Formula	Space group	System	Functional	Remark	Result	observed
Sn2Mg5O7	No. 12	-	optB86b-vdW	-	calculated lowest direct bandgap 1.378 eV	-
zinc blende Si0.5Ge0.5	No. 216	biaxially strained by +1.5% in the (001) plane	GW (G0W0 from PBE)	-	calculated Eg 0.80 eV	Si0.5Ge0.5 (alloy, amorphous): optical gap = 1.45 eV (film, hydrogenated a-Si,Ge:H, about 50 at.% Ge, glow discharge, Tauc plot)
NbWCdKO6	No. 216	-	PET-OMat-S (machine-learned potential)	-	longitudinal sound speed in the polycrystalline material 6.279 km/s; transverse sound velocity vt of the polycrystalline aggregate 3.199 km/s; elastic Debye temperature θD 452.0 K	-
AlB2P2As	No. 156	-	PBE	-	near-Fermi-level density of states (DOS, window half-width ≈ 0.2 eV) 0.224 states/eV per atom	-
InSc2N3	No. 164	-	PET-MAD-S 1.6 (machine-learned potential)	-	volume 11.7 A^3/atom	-
Al3TiO6	No. 146	-	MACE-MPA-0 (machine-learned potential)	-	lowest optical phonon frequency at Γ (imaginary shown as negative) 217.3 cm⁻¹	-
ordered Hf0.75Zr0.25Se2	No. 12	biaxially strained by +2% in the (100) plane	PBE+D3(BJ)	-	volume 25.0 A^3/atom	-
zinc germanium dinitride	No. 156	under uniaxial strain of +0.8% in the [11-20] direction	PET-OMAD-S (machine-learned potential)	-	volume 11.5 A^3/atom	unstrained ZnGeN2 (Pna21): volume = 11.40 Å³/atom (diffraction)
caesium silver antimony chloride double perovskite	No. 225	-	PBEsol	-	lattice parameter along the a axis 10.57 Å; calculated density 3.987 g/cm3; mean distance to the closest neighbouring atom 2.859 Å	a = 10.664 Å (213 K, diffraction)
MnTl4O4	No. 2	-	PBE+U	-	lattice parameter along the a axis 6.697 Å; b lattice parameter 6.816 Å; c lattice constant 9.535 Å	-
orthorhombic magnesium germanium nitride	No. 33	biaxially strained by -2% in the (001) plane	PBE+D3(BJ)	-	energy relative to the unstrained structure 9.950 meV/atom; average in-plane stress (tensile positive) -6.805 GPa	-
Mg4Sb2Se	No. 123	-	PBEsol	-	volume 26.4 A^3/atom	-
CuCd2MgS4	No. 156	-	PBE	-	near-Fermi-level density of states (DOS, window half-width ≈ 0.2 eV) 0.417 states/eV per atom	-
Mg3CdS2Se2	No. 35	-	PBEsol	-	volume 24.8 A^3/atom	-
LaTaO4	Cmc21	-	MACE-MPA-0 (machine-learned potential)	-	volume 14.1 A^3/atom	volume = 13.72 Å³/atom (diffraction)
niobium hemicarbide	No. 164	+1.5% [11-20] uniaxial strain, lateral dimensions fixed	PBE	-	near-Fermi-level density of states (DOS, window half-width ≈ 0.2 eV) 0.470 states/eV per atom; energy relative to the unstrained structure 3.433 meV/atom; uniaxial stress (+ tensile, − compressive) 5.813 GPa	-
LuF3	P-3m1	-3.6% uniaxial strain along [0001], other dimensions held	HSE06@PBE	-	calculated lowest direct bandgap 10.07 eV	-
SnZnO2	P3m1	-	PBEsol	doubtful	calculated density 6.054 g/cm3	-
GeSb2Se2Te2	No. 166	biaxially strained by +1.5% in the (0001) plane	PET-OMat-S (machine-learned potential)	-	volume 27.8 A^3/atom	-
SnSi11	No. 8	-	SevenNet-l3i5 (machine-learned potential)	-	volume 21.5 A^3/atom	-
In3GaTeSe3	P3m1	-	PET-OMat-S+D3(BJ) (machine-learned potential)	-	elastic constant C44 8.80 GPa; Voigt-Reuss-Hill Poisson ratio ν_VRH 0.283	-
NbMg14Na	No. 187	biaxially strained by +3% in the (11-20) plane	PET-OMAD-S (machine-learned potential)	-	volume 22.9 A^3/atom	-
ZrSSe	No. 156	-	rev-vdW-DF2	-	volume 23.8 A^3/atom	-
NiRuMo6	No. 200	under uniaxial strain of -4.5% in the [001] direction	PBEsol	-	near-Fermi-level density of states (DOS, window half-width ≈ 0.2 eV) 1.227 states/eV per atom; energy relative to the unstrained structure 44.01 meV/atom; uniaxial stress (+ tensile, − compressive) -22.15 GPa	-